Simulation summary

At the DFT-r2SCAN level, FeU2N2 (I4/mmm) shows a volume per atom of 14.5 Å³ per atom.
At the r²SCAN+rVV10 level, AlLiSe2 (Pna21, #33) shows a volume per atom of 22.9 Å³ per atom.
At the DFT-r2SCAN level, AlRe3 (Fm-3m, #225) shows a volume per atom of 14.4 Å³ per atom.
At the r²SCAN+U level, WMnMg2O6 (P-1, #2) shows a volume per atom of 11.3 Å³ per atom.
At the DFT-r2SCAN level, AlBa2H7 (C2/c, #15) shows a volume per atom of 14.1 Å³ per atom. Experiment gives it a volume of 14.09 Å³/atom (diffraction).
According to DFT-PBE, Fe5Ti4Sb4 (P-43m, #215) has a volume per atom of 16.2 Å³ per atom.
According to r²SCAN+D4, SbCNCl6 (Cmc21, #36) has a volume per atom of 28.4 Å³ per atom.
According to DFT-r2SCAN, Mn2LiH4 (Fd-3m, #227) has a volume per atom of 7.8 Å³ per atom.
At the DFT-r2SCAN level, GaSc2K3O6 (C2/m, #12) shows a volume per atom of 13.1 Å³ per atom.
According to r²SCAN+rVV10, FeK2SbSe4 (P-1, #2) has a volume per atom of 29.6 Å³ per atom.
According to r²SCAN+rVV10, Cs4Au2CNCl (R3m, #160) has a volume per atom of 32.4 Å³ per atom.
According to DFT-r2SCAN, SnTi2MgO6 (R-3, #148) has a volume per atom of 13.4 Å³ per atom.
According to DFT-PBEsol, WLi2O4-IV (C2/c, #15) has a volume per atom of 10.0 Å³ per atom. In experiments on it, the volume is 10.36 Å³/atom (diffraction).
At the DFT-PBE level, Al2(CN2)3 (Cmmm) shows a volume per atom of 27.7 Å³ per atom.
According to DFT-PBE, MoIn2O4 (C2/c, #15) has a volume per atom of 27.4 Å³ per atom.
At the DFT-PBE level, Cu5YS4 (C2/c, #15) shows a volume per atom of 17.2 Å³ per atom.
At the DFT-r2SCAN level, Be2LiP2N5 (Cmc21, #36) shows a volume per atom of 8.3 Å³ per atom.
At the DFT-HSE06 level, Al2MgSe4 (R-3m, #166) shows a volume per atom of 25.5 Å³ per atom.
According to r²SCAN+rVV10, Ag3SrRa2Sb3 (P6322, #182) has a volume per atom of 31.6 Å³ per atom.
According to DFT-PBE, PtCa (Cmcm, #63) (non-spin-polarized) has a volume per atom of 23.4 Å³ per atom.
At the DFT-r2SCAN level, Mo3Se4S2 (Cmcm, #63) shows a volume per atom of 20.9 Å³ per atom.
At the r²SCAN+U level, Sr2NiCoO5 (Ima2) shows a volume per atom of 13.2 Å³ per atom.
According to DFT-r2SCAN, AlBe4Nb (Cmmm, #65) has a volume per atom of 10.8 Å³ per atom.
At the r²SCAN+rVV10 level, NbMoCl8 (C2) shows a volume per atom of 23.7 Å³ per atom.
At the r²SCAN+rVV10 level, SnRb2As2 (Ibam, #72) shows a volume per atom of 35.9 Å³ per atom. Experimentally, it has a volume of 36.15 Å³/atom (diffraction).
At the DFT-PBE level, CsReF8 (P422) shows a volume per atom of 18.6 Å³ per atom.
According to DFT-r2SCAN, Ra2KIO6 (C2/m, #12) has a volume per atom of 16.7 Å³ per atom.
According to DFT-HSE06, NbNd2KO6 (C2/m, #12) has a volume per atom of 15.1 Å³ per atom.
According to DFT-r2SCAN, cubic Laves phase Mg2La has a volume per atom of 28.3 Å³ per atom. As measured, it has a volume of 28.14 Å³/atom (diffraction).
According to DFT-r2SCAN, BeNiSi (P4/nmm, #129) has a volume per atom of 10.6 Å³ per atom.
At the r²SCAN+U level, MnRb2Cl6 (Fm-3m, #225) shows a volume per atom of 27.1 Å³ per atom. Measurements on it find a volume of 26.45 Å³/atom (diffraction).
According to r²SCAN+rVV10, Au3Ce3Sb4 (I-43d, #220) has a volume per atom of 25.6 Å³ per atom.